Calculated properties

crystal & space group & case & theory & remark & result & measured \\
\hline
KNa₃Nb₄O₁₂ & Im3̄m & - & PBEsol & doubtful: the cell and its end members may not have kept one structure & mixing enthalpy with respect to Pm3̄m KNbO₃ and Pm3̄m NaNbO₃ 0.731 meV per atom & - \\
Cr₄Ni & Fmmm & - & HSE06 & - & computed bandgap 0.0 eV & - \\
As₂BiSbY₄ & P2/m & - & BEEF-vdW & - & D(E) averaged from about 0.4 eV below to about 0.4 eV above EF 0.175 states/eV per atom & - \\
HfN₅NbZr₃ & I4mm & Se dopant on a N site (next to 4 Hf, 1 Nb and 1 Zr), 1 of 25 replaced & rev-vdW-DF2 & - & D(E) averaged from about 0.4 eV below to about 0.4 eV above EF 0.344 states/eV per atom & - \\
Co₉Ta₂W & P3̄m1 & - & PBEsol & - & volume 11 Å^3/atom & - \\
strontium indate & Fd3̄m & - & MACE-MPA-0 (machine-learned potential) & - & compression modulus 110 GPa & - \\
O₆SnSr₂Ti & Fm3̄m & - & MACE-MPA-0+D3(BJ) (machine-learned potential) & doubtful: the cell and its end members may not have kept one structure & mixing enthalpy with respect to Pm3̄m SrTiO₃ and Pm3̄m SrSnO₃ -6.484 meV per atom & - \\
MgO₄V₂ & P3m1 & - & r²SCAN+SOC & - & D(E) averaged from about 0.4 eV below to about 0.4 eV above EF 0.387 states/eV per atom; maximum local spin moment 1.930 Bohr magnetons; maximum absolute site-resolved orbital moment m_orb 0.038 Bohr magnetons & MgO4V2 (tetragonally distorted spinel, I-4m2): ordered moment = 0.47 μB (for V, neutron diffraction) \\
Ag₄Ti₃ & I4/mmm & - & r2SCAN & - & net magnetization 0.1 Bohr magnetons per atom & - \\
InLa₂Zn₂ & P4/mbm & neutral In vacancy, 30-atom simulation cell, with respect to the elemental phases & PBEsol & - & defect formation enthalpy ΔHf 2.4 eV & - \\
PtRu₂Sc₃ & P4/mmm & (110) face, film thickness 9.1 Å & HSEsol & - & D(E) averaged from about 0.2 eV below to about 0.2 eV above EF 0.567 states/eV per atom & - \\
Pt₂Se₈SnTi & Cm & sheet, 1 monolayer & HSE06+D3 & - & computed bandgap 1.3 eV & - \\
C₄Hf₂NbV & C2/m & - & GAM & doubtful: it includes the strain energy of another functional's geometry & formation energy per atom -0.1 eV atom⁻¹ & - \\
BaAg2Sb2 & P4/nmm & (110) surface, 4.8 Å film & r²SCAN+SOC & - & D(E) averaged from about 0.2 eV below to about 0.2 eV above EF 0.437 states/eV per atom & - \\
Cu₃Zn & C2/m & neutral Cu vacancy (site 1 of 3), supercell of 32 atoms & r2SCAN & - & mean radial shift ⟨Δr⟩ of the defect's first neighbours (negative if inward) -0.025 Å; greatest distance moved by any host atom 0.055 Å & - \\
CuMgP & P4/nmm & (001) face, film thickness 12.2 Å & r2SCAN & - & computed bandgap 0.6 eV & - \\